When MgVAsO6 (Cm) (at 1.5 GPa) is calculated with r²SCAN, the atomic volume is 11 Å³/atom. When orthorhombic Al3P2As (C222, #21) is calculated with PET-MAD-S 1.6 (machine-learned potential), the atomic volume is 21 Å³/atom. Measurements on BaNbO3 (Pm-3m) find a volume of 13.18 Å³/atom (diffraction). When cubic BaNbO3 is calculated with vdW-DF-cx, the atomic volume is 14 Å³/atom. We ran PET-OMat-S+D3(BJ) (machine-learned potential) on rhombohedral ordered W0.5Mo0.5S2 (R3m, #160) (+2.25% biaxial strain in the (0001) plane) and found that its atomic volume is 18 Å³/atom. We ran PBE on Sm2NiSe4 (Fd-3m) and found that its atomic volume is 28 Å³/atom. When orthorhombic Pt2NiAg2Cu7 (Pmm2, #25) (+2% biaxial strain in the (001) plane) is calculated with EAM (force field), the atomic volume is 13 Å³/atom. We ran PET-MAD-S 1.6 (machine-learned potential) on hexagonal MgCd2S3 (P6_3mc, #186) (+2% biaxial strain in the (10-10) plane) and found that its atomic volume is 25 Å³/atom. We ran PET-OMat-S (machine-learned potential) on In5Al3N8 (C2/m) (C2/m order with 58% unlike pairs) and found that its atomic volume is 12 Å³/atom.